| formula | symmetry | case | theory | result | observed |
|---|---|---|---|---|---|
| monoclinic GaScO3 | C2/m | [001]–[010] shear strain: +3.38% | DFT-PBEsol | CBM effective mass 0.43 m_0 | - |
| tetragonal Ni4CoSi10 | I4/m | +1% (001) biaxial strain | MACE-MPA-0 (machine-learned potential) | elastic strain energy 1.509 meV/atom; average in-plane stress (tensile positive) 1.803 GPa | - |
| tetragonal Pt3W | I4/mmm | -2.25% (001) biaxial strain | LDA+SOC | electronic density of states near the Fermi level (within about 0.2 eV) 0.632 states/eV per atom; average Fermi velocity 4.544 10⁵ m/s | - |
| HfZrWC | P-6m2 | -2% uniaxial strain along [0001] | DFT-PBEsol | electronic density of states near the Fermi level (within about 0.2 eV) 0.863 states/eV per atom; elastic strain energy 4.892 meV/atom; axial stress under uniaxial loading (tensile positive) -4.788 GPa | - |
| CrGaS2Br2 | Pmm2 | - | DFT (LDA) | maximum local spin moment 2.669 μB | - |
| MoSSe | P-6m2 | +1% uniaxial strain along [11-20] | rev-vdW-DF2 | V/N 19.2 Å3/atom | - |
| Cs2AgInCl6 double perovskite | Fm-3m | - | DFT-r2SCAN | V/N 29.0 Å3/atom | volume = 28.68 Å³/atom (213 K, diffraction) |
| tetragonal Nb2PbCaO6 | P4/mmm | - | SevenNet-l3i5 (machine-learned potential) | minimum optical phonon frequency ω_min at the Γ point (imaginary modes negative) -88.52 1/cm | - |
| monoclinic NbTaO5 | P2_1/m | +2.4% (001) biaxial strain | DFT-PBEsol | longest center-to-vertex distance in the Ta coordination polyhedron 2.119 Å; out-of-plane strain ε_⊥ for the (001) orientation -1.456 % | - |
| rhombohedral VLiS3 | R3c | - | DFT-PBE | m_h* (harmonic average over directions) 0.671 m_0 | - |
| Al4AsPTe3 | P-6m2 | - | DFT-PBE | V/N 26.7 Å3/atom | - |
| ZnGaAlSe4 | I-4 | at 2 GPa | LAK | calculated minimum direct energy gap 2.953 eV | - |